formula  space group  system  functional  remark  result  lab value
TiFe₂BaO₆  R3  -  PBEsol  -  E_f -2.16 eV per atom  -
Bi2Sb2SeTe5  -  sheet  PBE  doubtful: it includes the strain energy of another functional's geometry  E_f -0.18 eV per atom  -
ordered Ge₀.₇₅Sn₀.₂₅O₂  C2/m  -  HSE06  -  theoretical minimum direct energy gap 3.149 eV  -
Sr3FeSn2Sb  Cmce  -  PBE  -  a-axis lattice constant 20.20 Å; b lattice parameter 6.934 Å; lattice parameter c 13.50 Å  -
HfSeO  -  two-dimensional crystal  HSE06@PBE  -  theoretical E_gap 1.93 eV  -
TaSSe  -  two-dimensional crystal  MS2  doubtful  work function 5.64 eV  -
Mn₂SrBaO₆  P6̄m2  -  PBEsol  -  E_f -2.33 eV per atom  -
Fe₄MoBSi  Cmc2₁  -  PBE  -  largest local magnetic moment (spin contribution) 2.380 μB  -
SiC  Imm2  -  PBEsol  -  electronic density of states near the Fermi level (within about 0.2 eV) 0.210 states/eV per atom  -
Hf₃BC₂  I4/mmm  at p = 12 GPa  PBE  -  relative volume change -4.962 %  -
InGaO3  P63/mmc  -1.6% biaxial strain in the (0001) plane  LDA  -  mean atomic volume 11.0 Å3/atom  unstrained InGaO3 (P63/mmc): volume 11.42 Å³/atom (diffraction)
ordered W₀.₃₇₅Mo₀.₆₂₅  C2  (001) in-plane biaxial strain of -2.4%  PET-OMAD-S (machine-learned potential)  -  mean atomic volume 15.1 Å3/atom  -